Within r2SCAN+rVV10, C6H4KN3O3S (P212121) is found to have a volume of 11.2 Å³/atom. In the lab, it shows a volume of 11.60 Å³/atom (193 K, diffraction).
orthorhombic In2Ti4Hf2C (Immm) was studied in r2SCAN, where its states at the Fermi level per eV per atom of its element (Hf 5d) equals 0.51, its states at the Fermi level per eV per atom of its element (Ti 3d) equals 0.90, its states at the Fermi level per eV per atom of its element (In 5s) equals 0.015, its states at the Fermi level per eV per atom of its element (In 5p) equals 0.15 and its states at the Fermi level per eV per atom of its element (C 2p) equals 0.12.
tetragonal PtNi2Fe (P4/mmm) was studied in r2SCAN, where its unscreened plasma energy of free electrons equals 5.86 eV, its plasmonic quality −ε1/ε2 at 633 nm equals 0.28, its sunlight absorbed by an opaque piece equals 32 %, its daylight through a 10 nm film equals 13 %, its width of hyperbolic range equals 0.00 eV and its mean interband ε2 from 800 to 2500 nm equals 40.
orthorhombic CoZrSi (Pnma) was studied in r2SCAN, where its field gradient Vzz (Zr) equals -3.90 ×10²¹ V/m², its field gradient's asymmetry (Zr) equals 0.14, its quadrupole coupling size (Zr) equals 16.6 MHz, its highest NQR line (Zr) equals 4.96 MHz, its field gradient Vzz (Co) equals 3.75 ×10²¹ V/m² and its field gradient's asymmetry (Co) equals 0.82.
monoclinic Co2VO7P (Cm) was studied in HSE06, where its sizes of the largest moments within atomic spheres (Co) equals 2.61 μB.
orthorhombic Sn4PtY (Cmcm) was studied in r2SCAN, where its mean Bader charge (Y) equals 1.60 e, its mean Bader charge (Pt) equals -1.26 e and its mean Bader charge (Sn) equals -0.08 e.
Within r2SCAN+U, monoclinic TiGaF5 (C2/c) is found to have a nearest neighbours (Ti–F) of 1.83 Å and a nearest neighbours (Ga–F) of 2.25 Å.
Within r2SCAN+rVV10, orthorhombic HfAuBa2Te5 (Cmc21) is found to have a plasma frequency of 1.55 eV, a rms Fermi velocity of 3.38 ×10⁵ m/s, a resistivity times mean free path of 74.1 ×10⁻¹⁶ Ω m², a lowest plasma frequency of 0.43 eV, a highest plasma frequency of 2.27 eV and a resistivity times mean free path along best axis of 35.5 ×10⁻¹⁶ Ω m².
orthorhombic W3Ta (Cmmm) was studied in r2SCAN, where its bulk modulus equals 289 GPa.
rhombohedral InCu9Mg2 (R-3m) was studied in r2SCAN, where its states at the Fermi level per eV per atom of its element (Cu 3d) equals 0.11, its states at the Fermi level per eV per atom of its element (In 5s) equals 0.13 and its states at the Fermi level per eV per atom of its element (In 5p) equals 0.70.
V5Si3N (P63/mcm) was studied in r2SCAN, where its nearest neighbours (V–N) equals 2.03 Å and its nearest neighbours (V–Si) equals 2.46 Å.
Within r2SCAN, tetragonal SnRh4HfMg2 (P4/mmm) is found to have an interband ε2 (0.5 eV) of 42, an interband ε2 (0.75 eV) of 27, an interband ε2 (1 eV) of 25, an interband ε2 (1.25 eV) of 25, an interband ε2 (1.5 eV) of 22 and an interband ε2 (2 eV) of 20.